First-principles data

Crystal & Symmetry & System & Method & Remark & Result & measured \\
\hline
MgSnAs$_2$ & P3m1 & - & DFT-PBE & - & mean atomic volume 28.7 Å³/atom & - \\
ordered Sn$_{0.625}$Ge$_{0.375}$ & P-43m & - & GFN1-xTB (tight binding) & - & mean atomic volume 29.6 Å³/atom & - \\
ordered CdSe$_{0.25}$S$_{0.75}$ & P-43m & - & DFT-PBEsol & - & lowest Γ-point phonon frequency excluding acoustic modes (imaginary reported as negative) 48.77 1/cm; linear birefringence (e-ray index minus o-ray index) 0.000 & - \\
CuAu-ordered Ga$_{0.5}$Al$_{0.5}$N & - & (001) in-plane biaxial strain of -1% & vdW-DF & - & mean atomic volume 11.4 Å³/atom & - \\
ordered Hf$_{0.5}$Zr$_{0.5}$O$_2$ & Cmmm & - & DFT-PBEsol & - & directional harmonic mean hole mass ⟨1/m$_h$*⟩⁻¹ 1.945 m_e & - \\
TiSeTe & - & free-standing 2D crystal, keeping the MoSeTe lattice & PET-OMAD-S (machine-learned potential) & - & lowest Γ-point phonon frequency excluding acoustic modes (imaginary reported as negative) 65.21 1/cm & - \\
ordered Ge$_{0.5}$Sn$_{0.25}$Si$_{0.25}$O$_2$ & Immm & (010) in-plane biaxial strain of -2.4% & DFT-PBEsol & - & directional harmonic mean hole mass ⟨1/m$_h$*⟩⁻¹ 1.291 m_e; energy difference ΔE with respect to the unstrained lattice 23.56 meV atom⁻¹; direction-averaged in-plane stress σ$_{ip}$ (positive for tension) -16.44 GPa & - \\
C15 ZrZn$_2$ & - & - & DFT (r2SCAN) & - & mean density of states in a window of roughly ±0.2 eV centred on E$_F$ 1.222 states/eV per atom; G$_{Hill}$ 58.83 GPa; Hill Young's modulus E$_H$ 150.5 GPa; C$_{11}$ 191.8 GPa; C$_{12}$ 74.52 GPa; C$_{44}$ 58.94 GPa & - \\
fluorite-type TiH$_2$ & - & - & DFT (r2SCAN) & doubtful: the average over energy may be far from the value at the Fermi level itself, and can even change the other way & mean density of states in a window of roughly ±0.2 eV centred on E$_F$ 0.550 states/eV per atom & - \\
TiNbO$_4$ & Cmmm & - & DFT-PBEsol & doubtful: it includes the strain energy of another functional's geometry & E$_f$ -2.82 eV/atom & - \\
ordered Ge$_{0.375}$Si$_{0.625}$ & P3m1 & (0001) in-plane biaxial strain of -1% & PET-MAD-S 1.6 (machine-learned potential) & - & energy difference ΔE with respect to the unstrained lattice 2.691 meV atom⁻¹; direction-averaged in-plane stress σ$_{ip}$ (positive for tension) -2.067 GPa & - \\
Ga$_3$V$_3$N$_8$ & P-6 & (0001) in-plane biaxial strain of +2% & DFT-PBEsol & - & theoretical E$_{gap}$ 0.00 eV & - \\
Sr$_2$ZrGeO$_6$ & Fm-3m & - & DFT (r2SCAN) & - & E$_f$ -3.10 eV/atom & - \\
Al & Fm-3m & - & DFT (r2SCAN) & - & bulk modulus 92 GPa & bulk modulus = 75.2 GPa (isothermal) \\
ThPt & Cmcm & - & DFT (r2SCAN) & - & theoretical E$_{gap}$ 0.00 eV & band gap = 0 eV (B_f, a metal, no gap) \\
HfV3O8 & Immm & - & DFT-PBE & - & mean density of states in a window of roughly ±0.4 eV centred on E$_F$ 0.482 states/eV per atom; spin polarization near E$_F$ 95.08 % & - \\
ordered Mg$_{0.5}$Zn$_{0.5}$S & R3m & - & HSE06@PBE & - & theoretical minimum direct band gap 3.611 eV & - \\
NiTi$_2$ & Fm-3m & - & PET-OMat-S (machine-learned potential) & - & G$_{Hill}$ 10.49 GPa; Hill Young's modulus E$_H$ 30.56 GPa; C$_{11}$ 153.2 GPa; C$_{12}$ 96.86 GPa; C$_{44}$ 4.62 GPa; Poisson's ratio from the Hill-averaged bulk and shear moduli 0.456 & - \\
Au & I4/mmm & - & DFT-PBE & - & mean density of states in a window of roughly ±0.4 eV centred on E$_F$ 0.307 states/eV per atom; G$_{Hill}$ 18.36 GPa; Hill Young's modulus E$_H$ 52.77 GPa; C$_{11}$ 162.2 GPa; C$_{12}$ 121.4 GPa; C$_{13}$ 135.4 GPa & Au (Fm-3m): shear modulus = 27 GPa (polycrystal, pure, annealed); Au (fcc, Fm-3m): Young's modulus = 80 GPa (293 K) \\
Ni4In & P-6m2 & on the lattice of Cu4In & DFT (r2SCAN) & - & magnetic moment 0.50 μB/atom & - \\
Na2CO3 & C2/m & +3.6% biaxial strain in the (100) plane & DFT-PBE & - & energy difference ΔE with respect to the unstrained lattice 7.522 meV atom⁻¹; direction-averaged in-plane stress σ$_{ip}$ (positive for tension) 2.876 GPa & - \\
cubic AlP & - & (110) plane strained biaxially by +1.6%, remaining dimensions unchanged & GW (G0W0@LDA) & - & theoretical minimum direct band gap 3.438 eV & unstrained AlP (F-43m): smallest direct gap = 3.62 eV (experimental value from Madelung's handbook) \\
ordered Hf$_{0.25}$Zr$_{0.5}$Ti$_{0.25}$O$_2$ & P2/m & - & DFT-PBEsol & - & mean atomic volume 12.0 Å³/atom & - \\
chalcopyrite MgSiP$_2$ & - & - & DFT-PBE & - & mean atomic volume 21.2 Å³/atom & volume = 20.65 Å³/atom (diffraction) \\
TiNbSi$_2$ & Pmmm & uniaxial [010] strain of +3%, laterally clamped & DFT-PBE & - & mean density of states in a window of roughly ±0.2 eV centred on E$_F$ 0.613 states/eV per atom; mean magnitude of the group velocity on the Fermi surface 4.471 10⁵ m/s; energy difference ΔE with respect to the unstrained lattice 10.95 meV atom⁻¹; longitudinal stress in uniaxial tension (+) or compression (−) 7.150 GPa & - \\
BaSi$_2$ & P6/mmm & - & PET-OMAD-S (machine-learned potential) & - & G$_{Hill}$ 16.45 GPa; Hill Young's modulus E$_H$ 44.45 GPa; C$_{11}$ 63.65 GPa; C$_{12}$ 55.74 GPa; C$_{13}$ 30.58 GPa; C$_{33}$ 86.64 GPa & - \\
Ba3Sn2TiO9 & P4/mmm & - & r2SCAN+rVV10 & - & directional harmonic mean hole mass ⟨1/m$_h$*⟩⁻¹ 1.812 m_e & - \\
ordered ZnS$_{0.5}$Se$_{0.5}$ & P-4m2 & - & DFT-PBE & - & bulk modulus 63 GPa & - \\
PtS2 & P-3m1 & +2% biaxial strain in the (0001) plane, other dimensions held & MACE-MPA-0+D3(BJ) (machine-learned potential) & doubtful: it relaxed to a cell whose proportions differ from the given one's by over 8%; without LO-TO splitting & ω$_{max}$(Γ) 313 1/cm & PtS2 (P-3m1): highest zone-centre phonon = 343 cm⁻¹ (film, Raman) \\
B$_6$N$_5$P & Cm & - & GFN1-xTB (tight binding) & - & bulk modulus 317 GPa & - \\
Sb$_2$Te$_3$ & - & free-standing 2D crystal, in-plane strain: -1.5%, biaxial & DFT-PBEsol & - & energy difference ΔE with respect to the unstrained lattice 3.654 meV atom⁻¹; mean in-plane 2D stress (positive = tensile) -1.257 N/m & - \\
ordered ZnS$_{0.8}$Se$_{0.2}$ & R3m & - & PET-MAD-S 1.6 (machine-learned potential) & - & E$_f$ -0.99 eV/atom & - \\